Simulation summary

Cs3K2AuSb2 in R-3m, no. 166
functional: vdW-DF2
calculated minimum vertical band gap: 1.173 eV

Sb2Te3 in P-3m1, no. 164, uniaxial strain ∥ [1-100]: +1%
functional: PBEsol+D3(BJ)
calculated minimum vertical band gap: 0.215 eV

LiAg3Cd2Ge2S4Se4 in C2, no. 5
functional: HSE06
calculated minimum vertical band gap: 1.379 eV

Zn2TiSe4 in I-42m
functional: evGW0@PBEsol
calculated minimum vertical band gap: 2.992 eV

HgI in I4/mmm, no. 139, ε_biax = -1% in the (001) plane
functional: evGW0@r²SCAN
calculated minimum vertical band gap: 3.250 eV

CdSbO2F in P21/m
functional: HSE06+D3
calculated minimum vertical band gap: 3.176 eV
orientationally averaged effective hole mass (harmonic average): 0.809 m0

CaGe2O5 in P-1, no. 2
functional: evGW0@r²SCAN
calculated minimum vertical band gap: 5.468 eV

Pb2GeS4 in P21/m
functional: r2SCAN
calculated minimum vertical band gap: 1.936 eV
experiment: Pb2GeS4 (α, monoclinic, P21/c): band gap 2.29 eV

Co2BiAsS2 in P2_1, no. 4
functional: DD-RSH-CAM
calculated minimum vertical band gap: 1.643 eV

Te in P2_1, no. 4
functional: HSE12s
calculated minimum vertical band gap: 0.669 eV
experiment: Te (P3121): band gap 0.33 eV

Ba2GaAgO4 in P4/mmm, no. 123, lattice fixed to that of Ba2ScAgO4
functional: HSE06
calculated minimum vertical band gap: 2.533 eV
shear modulus (VRH average): 31.51 GPa
aggregate Young's modulus Y (VRH): 80.75 GPa
C11: 94.82 GPa
C12: 35.32 GPa
C13: 44.30 GPa

CBrAs in R3m, no. 160, biaxially strained by -1.5% in the (0001) plane, cell otherwise fixed
functional: rVV10
calculated minimum vertical band gap: 2.544 eV

Ba3Be3As2PH3 in R3, no. 146, ε_biax = +1.6% in the (10-10) plane
functional: HSE06
calculated minimum vertical band gap: 2.644 eV
energy difference ΔE with respect to the unstrained lattice: 3.466 meV per atom
average in-plane normal stress (+ tensile, − compressive): 1.944 GPa

Rb3KCd2Pb2 in Pm, no. 6
functional: HSE06
calculated minimum vertical band gap: 0.704 eV

C11H13ClN2O in P-1, no. 2, under uniaxial strain of +1.5% in the [100] direction, other dimensions fixed
functional: B3PW91
calculated minimum vertical band gap: 4.591 eV

C4H4N8 in P2_1/c, no. 14
functional: r²SCAN+D4
calculated minimum vertical band gap: 2.624 eV

C48H26N20 in P-1, no. 2, at 3 GPa
functional: r²SCAN+D3(BJ)
remark: doubtful: the cell isn't fully relaxed
calculated minimum vertical band gap: 0.164 eV

C8H10N2 in P21/c
functional: HISS
calculated minimum vertical band gap: 8.472 eV
orientationally averaged effective hole mass (harmonic average): 1.558 m0

Mg2PbCl6 in P-31m
functional: mTASK
calculated minimum vertical band gap: 6.244 eV

Rb2SrSn2S4 in C2/m, no. 12, biaxially strained by +2% in the (001) plane, cell otherwise fixed
functional: r²SCAN+rVV10
calculated minimum vertical band gap: 1.192 eV

Ti2P2O9 in P2_1/c, no. 14, uniaxial strain ∥ [010]: -1.6%
functional: DD-RSH-CAM
calculated minimum vertical band gap: 7.478 eV

YAgSe2 in C2/m, no. 12
functional: LDA
calculated minimum vertical band gap: 1.564 eV

pseudocubic CdIn2Se4, lattice fixed to that of MgIn2Se4
functional: PBEsol
calculated minimum vertical band gap: 0.902 eV
experiment: unstrained CdIn2Se4 (pseudocubic, P-42m): smallest direct gap 1.72 eV (300 K, optical)

monoclinic Ba2BiTaO6
functional: HSE06
calculated minimum vertical band gap: 3.591 eV
experiment: Ba2BiTaO6 (R-3): band gap 3.2 eV (film, 40 nm, optical absorption)

C8H6Br4 in P-1
functional: HSE06+D3(BJ)
calculated minimum vertical band gap: 4.085 eV

CdSnSeTe, two-dimensional crystal, ε_biax = +1% in plane
functional: MS2
calculated minimum vertical band gap: 0.517 eV

Pb3CdS2Se2 in R3m, no. 160, biaxially strained by -2.25% in the (11-20) plane, cell otherwise fixed
functional: HSE06
calculated minimum vertical band gap: 0.889 eV
energy difference ΔE with respect to the unstrained lattice: 11.97 meV per atom
average in-plane normal stress (+ tensile, − compressive): -3.316 GPa

CsLaS2 in P6_3/mmc, no. 194
functional: HSE06
calculated minimum vertical band gap: 3.646 eV

BaAlGeH in P3m1, no. 156, uniaxial strain ∥ [0001]: +0.5%
functional: HSE06@PBE
calculated minimum vertical band gap: 1.630 eV

Na2Se5 in C2/m, no. 12, applied [001]–[010] shear of +2.25%
functional: HSE06
calculated minimum vertical band gap: 1.616 eV
median optical transition energy: 3.555 eV
energy difference ΔE with respect to the unstrained lattice: 0.138 meV per atom
τ_shear: 0.087 GPa

C23H12F3NO6Te4 in P-1
functional: HSE06+D3(BJ)
calculated minimum vertical band gap: 1.554 eV
orientationally averaged effective hole mass (harmonic average): 1.927 m0

SiSn in P6_3mc, no. 186
functional: HSE06
calculated minimum vertical band gap: 0.733 eV